According to GGA-PBEsol, Au (110) in Im-3m (11.5 Å thick film) has an electron work function of 5.18 eV. In experiments on Au (fcc, Fm-3m), the work function is 5.2 eV (single crystal, (110) face). According to DFT-LDA, a two-dimensional structure of Sc2Bi2As3I3 in C2/m (2L) has an electron work function of 5.25 eV. At the GGA-PBE level, Mo2N (10-10) in P63/mmc (7.5 Å thick film) shows an electron work function of 4.73 eV. Experimentally, Mo2N (phase not stated) has a work function of 5.33 eV. At the vdW-DF-C09 level, RhMnS4 (010) in P21/c (8.2 Å thick film) shows an electron work function of 4.80 eV. At the GGA-PBEsol level, a (111) slab of TiCo3 (~8 Å thick, outermost Co replaced by Rh) shows an electron work function of 5.10 eV. According to DFT-LDA, the (111) surface of Cu in Fm-3m (8.2 Å film) has an electron work function of 5.16 eV. As measured, it has a work function of 4.89 eV (fcc, single crystal, (111) face). According to GGA-PBE, body-centered cubic Mo (110) (8.9 Å thick film) has an electron work function of 4.61 eV. Experimentally, the (110) surface of Mo (Im-3m) has a work function of 4.95 eV ((110) face). According to GGA-PBE, the (11-20) surface of RhGe in P63mc (7.4 Å film) has an electron work function of 4.33 eV.